{"formula": "barium titanate", "sg": "P63/mmc", "case": "on the lattice of BaMnO3", "xc": "PBEsol", "computed bandgap energy [eV]": 1.27, "experiment": "BaTiO3 (P4mm): band gap = 3.3 eV (n-type)"}
{"formula": "CdI2-type platinum diselenide", "case": "-4.5% biaxial strain in the (0001) plane", "xc": "PBE+D3(BJ)", "lowest zone-center optical phonon frequency (negative if imaginary) [cm-1]": 168.5}
{"formula": "SnCu3Ag3Sb", "sg": "Pmm2", "case": "+2% biaxial strain in the (001) plane, other dimensions held", "xc": "PBEsol", "average nearest-neighbor distance [Å]": 2.768, "minimum first-shell coordination distance d_min of Ag [Å]": 2.776, "distance from silver to the furthest atom in its first coordination sphere [Å]": 3.075}
{"formula": "TiTaO4", "sg": "Cmmm", "case": "-1.5% biaxial strain in the (100) plane", "xc": "PBE", "lattice constant a [Å]": 6.715, "unit-cell parameter b [Å]": 6.712, "unit cell dimension c [Å]": 2.977, "density [g/cm^3]": 7.247, "average nearest-neighbor distance [Å]": 2.002, "minimum first-shell coordination distance d_min of Ta [Å]": 2.010}
{"formula": "MoZrO5", "sg": "I4mm", "case": "at 4 GPa", "xc": "PBEsol", "volume [Å³ per atom]": 18.5}
{"formula": "GeSiN2O", "sg": "Cm", "case": "+1% uniaxial strain along [010]", "xc": "PBE", "remark": "doubtful", "harmonic mean of the directional hole effective masses [mₑ]": 2.574}
{"formula": "NbVSe5", "sg": "Cm", "xc": "r2SCAN", "density of states within about 0.2 eV of the Fermi energy [states/eV per atom]": 0.291, "electron spin polarization in an energy window around EF [%]": 23.31, "max. atomic spin moment ms [μ_B]": 1.207}
{"formula": "bcc gold", "xc": "PBE", "bulk elastic modulus [GPa]": 145, "experiment": "Au (fcc): bulk modulus = 167 GPa (single crystal, 298 K, derived from measured single-crystal elastic constants)"}
{"formula": "Al3PAsSb", "sg": "P3m1", "xc": "PET-MAD-S 1.6 (machine-learned potential)", "modulus of rigidity (Hill average) [GPa]": 35.95, "Young's modulus E in the Hill approximation [GPa]": 90.90, "C11 [GPa]": 114.3, "C12 [GPa]": 39.74, "C13 [GPa]": 33.92, "C33 [GPa]": 135.1}
{"formula": "PbAlAu2O4", "sg": "P-6m2", "case": "+3% biaxial strain in the (0001) plane, other dimensions held", "xc": "PBE", "average nearest-neighbor distance [Å]": 2.108, "minimum first-shell coordination distance d_min of Al [Å]": 2.085, "distance from aluminum to the furthest atom in its first coordination sphere [Å]": 2.086}
{"formula": "TiOHCl", "sg": "Pmm2", "case": "-1.6% biaxial strain in the (001) plane", "xc": "LDA", "net magnetic moment μ [μB per atom]": 0.06}
{"formula": "rhombohedral BiAlO3", "sg": "R3c", "xc": "CHGNet 0.3.0 (machine-learned potential)", "volume [Å³ per atom]": 11.4}
{"formula": "Al4AsN3", "sg": "Cm", "xc": "r2SCAN", "density of states within about 0.2 eV of the Fermi energy [states/eV per atom]": 0.027}
{"formula": "Zn4CuMgO6", "sg": "P3m1", "xc": "PBE", "ΔHf [eV atom⁻¹]": -1.46}
{"formula": "GaAg6Sb", "sg": "Pmm2", "xc": "r2SCAN", "density of states within about 0.2 eV of the Fermi energy [states/eV per atom]": 0.272}
{"formula": "FeNi3B2", "sg": "Fmm2", "case": "+1.5% biaxial strain in the (100) plane", "xc": "PET-OMat-S (machine-learned potential)", "energy relative to the unstrained structure [meV/atom]": 5.007, "mean in-plane stress (negative in compression) [GPa]": 5.926}
{"formula": "wurtzite gallium arsenide", "sg": "P63mc", "xc": "GFN1-xTB (tight binding)", "volume [Å³ per atom]": 24.1, "experiment": "GaAs (F-43m): volume = 22.59 Å³/atom (diffraction)"}
{"formula": "Al4CuNiIr2", "sg": "Cmmm", "xc": "r2SCAN", "density of states within about 0.2 eV of the Fermi energy [states/eV per atom]": 0.277}
{"formula": "TiNbO4", "sg": "Cmmm", "xc": "PBEsol", "distance from titanium to the furthest atom in its first coordination sphere [Å]": 1.987}
{"formula": "Zn2Ti", "sg": "Fd-3m", "case": "started as R32", "xc": "LDA", "remark": "doubtful: it includes the strain energy of another functional's geometry", "energy relative to the P63/mmc phase [meV/atom]": -8.33}
{"formula": "gamma-gallium selenide", "xc": "PET-MAD-S 1.6+D3(BJ) (machine-learned potential)", "modulus of rigidity (Hill average) [GPa]": 19.34, "Young's modulus E in the Hill approximation [GPa]": 48.50, "energy relative to the P-6m2 phase [meV/atom]": 0.07}
{"formula": "BaSrF2Br2", "sg": "R-3m", "xc": "PBEsol", "ΔHf [eV atom⁻¹]": -2.88}
{"formula": "ordered Sn0.25Si0.75O2", "sg": "C2/m", "case": "-1% biaxial strain in the (010) plane", "xc": "PBE", "electron effective mass [mₑ]": 0.36}
{"formula": "In", "sg": "R-3m", "xc": "PBEsol", "volume [Å³ per atom]": 32.1, "experiment": "In (I4/mmm): volume = 26.14 Å³/atom (diffraction)"}